Computed values

ScPb<sub>2</sub>NbO<sub>6</sub> in Pmm2 (under uniaxial strain of -1.6% in the [010] direction) was studied in TPSS, where its calculated band-gap energy equals 2.38 eV. As measured, unstrained ScPb2NbO6 (alloy, Pm-3m) has a band gap of 3.2 eV (optical absorption edge). SrCaTi2O6 in P4mm was studied in DFT (PBE), where its calculated band-gap energy equals 1.90 eV. Within GFN1-xTB (tight binding), ordered NbW<sub>0.5</sub>Mo<sub>0.5</sub>Se<sub>4</sub> in Imm2 (under biaxial strain of -3% in the (010) plane) is found to have a DOS within ~0.4 eV of E<sub>F</sub> of 0.605 states/eV per atom. silver tantalate in R-3c was studied in PET-MAD-S 1.6 (machine-learned potential), where its incompressibility equals 200 GPa.